{"formula": "(11-20)-oriented InAlPAs surface", "sg": "R3m", "case": "6.1 Å thick layer", "xc": "DFT-LDA", "E_vac − E_CBM [eV]": 5.1}
{"formula": "calcite CaCO3", "xc": "r2SCAN+rVV10", "average volume per atom [Å³/atom]": 12, "measured": "volume = 12.27 Å³/atom (diffraction)"}